intermetallic NbCoPd7 [Imm2, #44], double counting: fixed, bands: r2scan, kelvin: 600 by r2SCAN+DMFT at 600 K with a fixed double counting, paramagnetic -> energy gap from paramagnetic DMFT 0.0 eV, max. long-lived local moment mz (DMFT, PM phase) 1.60 Bohr magnetons, largest DMFT instantaneous local moment m_inst along the spin quantisation axis 1.86 Bohr magnetons
intermetallic TiW6Fe [R-3m, #166] by r2SCAN -> shear modulus 117 GPa, Young's modulus 307 GPa
intermetallic NbV2Pd9 [I4/mmm, #139] by r2SCAN -> shear modulus 82 GPa, Young's modulus 215 GPa
Mg2VSe4F [P6_3/mmc, #194] by r2SCAN+rVV10 -> magnetic moment 0.00 μB/atom
Fe3GaVO8 (iron gallium vanadium oxide) [Cm, #8] by r2SCAN+U -> maximum local moment m_max 3.97 Bohr magnetons, magnetization 0.47 T, energy by which FM order is favored over the best competing order -105 meV per magnetic atom
NiPd4Se (nickel palladium selenide) [Cmmm, #65] by PBEsol -> mean atomic volume 15.1 Å³ per atom
Ga2TaO5 [I4/m] by r2SCAN -> D_calc 6.82 g cm⁻³, formation energy with respect to competing phases 134 meV/atom, cohesive energy 5.80 eV atom⁻¹
cuprite (Cu2O), non-spin-polarized by r2SCAN+rVV10 -> mean atomic volume 12.6 Å³ per atom; vs experimental value: Cu2O (Pn-3m): volume = 12.96 Å³/atom (diffraction)